1. TiAuIn in F-43m: GW (G₀W₀@r²SCAN) calculated smallest direct gap 1.355 eV
2. Be2SSe in I-42d, at 10 GPa: HSE06 calculated smallest direct gap 3.494 eV
3. strontium hafnium oxide in R-3c, No. 167: PBEsol+SOC calculated smallest direct gap 4.016 eV; vs experiment: SrHfO3 (Pnma): band gap = 6.1 eV (film, spectroscopic ellipsometry)
4. MgCaO2 in R-3m, No. 166, (0001) plane strained biaxially by -0.8%: r2SCAN calculated smallest direct gap 5.324 eV
5. Li5PTe in P4/mmm, No. 123: DD-PBE0 calculated smallest direct gap 2.540 eV
6. RuPSe in P2_1/c, No. 14, (001) plane strained biaxially by +1.5%: MN12-SX calculated smallest direct gap 1.535 eV
7. Cd4Zn3S6Se in R3m, No. 160, +1% (0001) biaxial strain, out-of-plane dimension fixed: HSE06 calculated smallest direct gap 1.699 eV, energy relative to the unstrained cell 2.008 meV/atom, mean in-plane stress, positive in tension 1.339 GPa
8. ScZn3InO6 in R3m, No. 160, fixed ScZn3GaO6 cell: HSE06 calculated smallest direct gap 2.152 eV
9. Ba3PCl3 in Pm-3m, No. 221: r2SCAN calculated smallest direct gap 1.240 eV
10. Rb6Au4BrCl in I4/mmm, No. 139: r²SCAN+SOC calculated smallest direct gap 1.477 eV
11. In3GaP3As in Cm, No. 8, (001) plane strained biaxially by -2.4%: r²SCAN+D4 calculated smallest direct gap 0.759 eV
12. KSbTe2 in P4mm, No. 99: sX-LDA calculated smallest direct gap 0.327 eV
13. Sr4Au2AsP in P2/m, No. 10, fixed Ba4Au2AsP cell: HSE06 calculated smallest direct gap 1.246 eV
14. Al2BAs3 in Imm2: HSE06 calculated smallest direct gap 1.781 eV
15. BeTe in P42/mnm, -2% uniaxial strain along [110]: MVS calculated smallest direct gap 2.769 eV; vs experiment: unstrained BeTe (zinc blende, F-43m): smallest direct gap = 4.1 eV (300 K, optical reflection)
16. Hf3SSe5 in P3m1: TM calculated smallest direct gap 1.357 eV
17. 3R-tungsten disulphide, -2.4% [1-100] uniaxial strain, lateral dimensions fixed: HSE06+D3 calculated smallest direct gap 2.639 eV, energy relative to the unstrained cell 9.161 meV/atom, uniaxial stress, positive in tension -6.922 GPa; vs experiment: unstrained WS2 (3R, R3m): smallest direct gap = 2.06 eV (77 K, A exciton transition energy, exciton binding not added)
18. In4PAs2Sb in I-4: rSCAN (remark: doubtful: the gap is so narrow that the bands may be crossed or inverted) calculated smallest direct gap 0.130 eV
19. aluminium arsenide in P4_2/mnm, No. 136: RS-DDH calculated smallest direct gap 2.240 eV; vs experiment: AlAs (F-43m): smallest direct gap = 3.02 eV (300 K)
20. ordered ZnS0.5Te0.5 in R3m, No. 160: WC calculated smallest direct gap 0.228 eV
21. half-Heusler YPdSb, (001) plane strained biaxially by -1.2%: r2SCAN calculated smallest direct gap 1.118 eV
22. InAl2NAs2 in Imm2, -2.25% biaxial strain in the (100) plane: LDA calculated smallest direct gap 0.344 eV
23. Cu2InGaSe2Te2 in C2, No. 5, +3% (001) biaxial strain, out-of-plane dimension fixed: HSE06 calculated smallest direct gap 0.829 eV, energy relative to the unstrained cell 17.15 meV/atom, mean in-plane stress, positive in tension 3.241 GPa
24. WMo2STe3Se2 in Cm, No. 8, (001) plane strained biaxially by -3%: r²SCAN+SOC calculated smallest direct gap 1.275 eV
25. Ge6SiO8 in F-43m: SCAN calculated smallest direct gap 2.959 eV
26. KCu3Se2 in P-3m1, on the lattice of RbCu3Se2: evGW@r²SCAN calculated smallest direct gap 2.376 eV
27. SrCaAuSb in F-43m, +1.5% uniaxial strain along [100]: HSE06 calculated smallest direct gap 0.654 eV, energy relative to the unstrained cell 1.041 meV/atom, uniaxial stress, positive in tension 0.773 GPa
28. inverse spinel Mg2SnO4 in Imma: sX-LDA calculated smallest direct gap 4.125 eV
29. Zn6S3Se2Te in P3m1, No. 156, (0001) plane strained biaxially by +0.75%: LDA calculated smallest direct gap 0.240 eV
30. magnesium thioindate in I-42m, No. 121, fixed MgIn2Se4 cell: DSH calculated smallest direct gap 3.245 eV
31. ordered Sr0.75Ca0.25F2 in I4/mmm, No. 139: HSE06 calculated smallest direct gap 8.997 eV
32. Sb4Se4BrCl3 in P3m1, No. 156, uniaxial strain ε = -3.6% along [1-100]: evGW@r²SCAN calculated smallest direct gap 1.713 eV